rhombohedral FeNi (R3̄m, rhombohedral) by GGA-PBEsol => volume per atom 10.8 Å^3/atom [measured: FeNi (P4/mmm): volume 11.49 Å³/atom (diffraction)]